Compound	Symmetry	System	observed	Functional	Remark	Result
HfTaVSi6	P2, #3	-	-	WC	-	theoretical Eg 0.00 eV
Pt10SnGe	P-1	-	-	vdW-DF3-opt2	-	mean density of states in a window of roughly ±0.4 eV centred on EF 0.830 states/eV per atom; ΔH_mix relative to Pt5Ge (C2/m) and Pt5Sn (C2/m) 15.74 meV per atom
Ba2ZnO2Br2	C2/m	-	-	r2SCAN+D3(BJ)-ATM	-	lowest Γ-point phonon frequency excluding acoustic modes (imaginary reported as negative) 63.58 cm-1; mean high-frequency relative permittivity 3.555; zero-frequency electronic refractive index (directional average) 1.885
Al7GaC2O8	Cm, #8	-	-	HSE	doubtful: it includes the strain energy of another functional's geometry	ΔH_mix relative to Al4CO4 (Cmc21) and Ga4CO4 (Cmc21) 0.723 meV per atom
MgCN2	R-3m, #166	-	-	GLLB-SC	-	theoretical lowest direct band-gap energy E_dir 7.227 eV
K3WS4	I-43m, #217	-	-	GGA-PBEsol	-	average volume per atom 27.6 A^3/atom
CsLiZnF6	P312, #149	+4.5% shear strain between [11-20] and [1-100]	-	GGA-PBEsol	-	mean density of states in a window of roughly ±0.2 eV centred on EF 1.158 states/eV per atom; strain energy 0.625 meV per atom; shear stress τ 0.305 GPa
Mg2V2O7	P-1	-2% biaxial strain in the (010) plane	unstrained Mg2V2O7 (P-1): volume 12.13 Å³/atom (diffraction)	r²SCAN	-	average volume per atom 11.8 A^3/atom